InYAl2N4 (space group P3m1) was studied in PET-MAD-S 1.6 (machine-learned potential) (remark: without LO-TO splitting), where its top optical phonon equals 836 cm-1.

Within PBEsol, 10H-ZnS (+0.5% biaxial strain in the (0001) plane) is found to have a volume of 19.4 Å³/atom. Experiment gives unstrained ZnS (10-layer polytype, P63mc) a volume of 19.76 Å³/atom (diffraction).

Pb3Sn2ZnSe6 (space group P4mm) was studied in PET-MAD-S 1.6 (machine-learned potential), where its energy of formation equals -0.52 eV/atom.

A freestanding sheet of NbSe2 (-0.5% biaxial strain in its plane) was studied in PBEsol, where its theoretical band gap equals 0.00 eV.

Within LDA, PbVO3 (space group Pm-3m) (on the lattice of PbSbO3) is found to have a net moment of 0.20 μB/atom.

Within PBEsol, NiCu2Zn (space group P4/mmm) (+3% uniaxial strain along [001], other dimensions held) (remark: doubtful) is found to have a mean Fermi velocity of 5.954 10⁵ m/s.

Within PBE, Ba4SrZr5O15 (space group Cmmm) is found to have a lattice constant a of 5.965 Å, a lattice constant b of 29.80 Å, a lattice constant c of 4.216 Å, a density of 5.907 g/cm³ and a mean distance to the nearest neighbour of 2.276 Å.

NiCuAl2 (space group P2/m) was studied in PBEsol, where its lattice constant a equals 4.289 Å, its lattice constant b equals 2.710 Å, its lattice constant c equals 4.690 Å, its density equals 5.776 g/cm³, its mean distance to the nearest neighbour equals 2.525 Å and its β of the conventional cell equals 111.7 °.

beta-LiAl (at 2.5 GPa) was studied in LDA, where its theoretical band gap equals 0.00 eV. As measured, LiAl (NaTl type, Fd-3m) at ambient pressure has a band gap of 0 eV (metallic, no gap).

Zr2V3N5 (space group R-3m) was studied in PBE, where its lattice constant a equals 3.073 Å, its lattice constant c equals 37.01 Å, its density equals 6.670 g/cm³ and its mean distance to the nearest neighbour equals 2.143 Å.

Co5AlSi2 (space group Pbam) was studied in PBE, where its volume equals 10.9 Å³/atom.

Within PBE, Ba2NCl (space group R-3m) (on the lattice of Pb2NCl) is found to have a mean distance to the nearest neighbour of 2.764 Å and a mean distance from the Ba site to its 3 nearest neighbours of 2.647 Å.